Crystal & Space group & System & Method & Remark & Result & observed \\
\hline
RbBC$_7$ & Amm2, #38 & - & DFT-PBEsol & - & formation energy per atom -0.1 eV/atom & - \\
ZrTa$_3$Nb$_4$N$_8$ & P3m1, #156 & at a pressure of 12 GPa & DFT (LDA) & - & mean density of states in a window of roughly ±0.4 eV centred on E$_F$ 0.225 states/eV per atom & - \\
MgZn3S2Se2 & P3m1 & -0.75% uniaxial strain along [0001] & hybrid DFT (HSE06) & - & computed band gap 2.6 eV & - \\
MnCoNi$_6$ & Pmm2, #25 & - & DFT (r2SCAN) & doubtful: it includes the strain energy of another functional's geometry & formation energy per atom -0.1 eV/atom & - \\
beta-Si3N4 & P63/m & -2.4% biaxial strain in the (0001) plane & GFN1-xTB (tight binding) & - & energy relative to the unstrained structure 17.05 meV/atom; half-trace of the in-plane stress tensor (compression negative) -10.21 GPa & - \\
HfTiW$_2$Mo$_2$ & Imm2, #44 & - & PET-MAD-S 1.6 (machine-learned potential) & - & Voigt–Reuss–Hill shear modulus 78.20 GPa; Young's modulus (Voigt–Reuss–Hill average) 204.3 GPa & - \\
lead zirconate titanate 50/50 & Amm2, #38 & biaxially strained by -1.5% in the (001) plane & DFT-PBE & doubtful & c 9.473 Å & - \\
Mg2HfGeO6 & R3 & - & DFT (LDA) & doubtful: it includes the strain energy of another functional's geometry & formation energy per atom -2.9 eV/atom & - \\
GeSi9 & R3m & - & GFN1-xTB (tight binding) & - & cell volume per atom 22 Å³ per atom & - \\
LaYAl$_2$O$_6$ & P-3m1, #164 & at the lattice parameters of LaScAl$_2$O$_6$ & DFT-PBEsol & - & hole conductivity effective mass (directional harmonic mean) 1.619 m₀ & - \\
Al$_5$P$_4$As & Imm2, #44 & under uniaxial strain of -1% in the [100] direction & HSE06@PBE & - & computed lowest direct bandgap 2.065 eV & - \\
NiAg & P-6m2 & - & DFT-PBE & doubtful: it includes the strain energy of another functional's geometry & formation energy per atom 0.3 eV/atom & - \\
ZrSi$_4$C$_5$ & P3m1, #156 & - & DFT-PBEsol & - & density 3.841 g/cm^3; average nearest-neighbour interatomic distance 1.918 Å; lattice constant a 3.154 Å; c 13.23 Å; avg. NN distance at the Zr site (4 neighbors) 2.122 Å & - \\
CoPtGeSi & P2$_1$, #4 & - & DFT (r2SCAN) & doubtful: it includes the strain energy of another functional's geometry & formation energy per atom -0.2 eV/atom & - \\
TaNb$_4$CN$_4$ & Amm2, #38 & at a pressure of 12 GPa & DFT (LDA) & - & mean density of states in a window of roughly ±0.2 eV centred on E$_F$ 0.316 states/eV per atom & - \\
Al2PAs & R3m & +2.4% biaxial strain in the (0001) plane, other dimensions held & HSE06@PBE & - & computed band gap 2.2 eV & - \\
Hg$_2$STe & P3m1, #156 & - & PET-MAD-S 1.6 (machine-learned potential) & - & cell volume per atom 31 Å³ per atom & - \\
SnSeS & P1, #1 & biaxially strained by +1% in the (001) plane & HSEsol & - & computed lowest direct bandgap 1.590 eV & - \\
C14 Laves phase NbFe2 & P63/mmc & -1% biaxial strain in the (0001) plane & MEAM (force field) & - & cell volume per atom 14 Å³ per atom & - \\
Pb$_2$SSe & R-3m, #166 & - & DFT (LDA) & doubtful: it includes the strain energy of another functional's geometry & formation energy per atom -0.6 eV/atom & - \\
TaVO$_5$ & P2$_1$/m, #11 & - & hybrid DFT (HSE06) & - & computed band gap 2.9 eV & - \\
cubic zirconium oxide & Fm-3m, #225 & - & DFT-PBE & - & CBM effective mass 0.81 m₀ & - \\
Cr$_3$SnO$_8$ & C2/m, #12 & biaxially strained by +2.25% in the (001) plane, cell otherwise fixed & DFT (LDA) & - & average nearest-neighbour interatomic distance 1.913 Å; minimum first-shell distance around Cr 1.889 Å; longest Cr bond length in the first coordination shell 1.963 Å & - \\
AlB$_3$P$_4$ & P-43m, #215 & - & DFT-PBE & - & CBM effective mass 0.36 m₀ & - \\
cadmium(II) telluride & - & under uniaxial strain of +0.5% in the [111] direction & PET-OMAD-S+D3(BJ) (machine-learned potential) & without LO-TO splitting & highest Γ-point phonon frequency 154 cm-1 & unstrained CdTe (F-43m): highest zone-centre phonon 141 cm⁻¹ (Raman scattering) \\
In$_2$GaAs$_3$ & P3m1, #156 & - & PBE+D3(BJ) & - & cell volume per atom 27 Å³ per atom & - \\
Ti$_3$V$_3$GeSi$_2$ & P-62m, #189 & - & DFT-PBE & - & formation energy per atom -0.5 eV/atom & - \\
InGaPSb & R3m, #160 & - & DFT-PBE & - & minimum optical phonon frequency ω$_{min}$ at the Γ point (imaginary modes negative) 49.07 cm-1 & - \\
Cs$_2$NiO$_2$ & I4/mmm, #139 & biaxially strained by -2.4% in the (001) plane, cell otherwise fixed & SevenNet-l3i5+D3(BJ) (machine-learned potential) & - & energy relative to the unstrained structure 4.856 meV/atom; half-trace of the in-plane stress tensor (compression negative) -1.299 GPa & - \\
TaNbCN & R3m, #160 & [1-100], [0001] shear strain component = +6.75% & DFT (LDA) & - & mean density of states in a window of roughly ±0.2 eV centred on E$_F$ 0.302 states/eV per atom; average band velocity magnitude at E$_F$ 7.439 10⁵ m/s & - \\
BiAl3O6 & Pm, No. 6 & - & SevenNet-l3i5 (machine-learned potential) & - & compression modulus 72 GPa & - \\
hcp iridium & P6$_3$/mmc, #194 & - & DFT-PBE & - & minimum optical phonon frequency ω$_{min}$ at the Γ point (imaginary modes negative) 123.6 cm-1 & - \\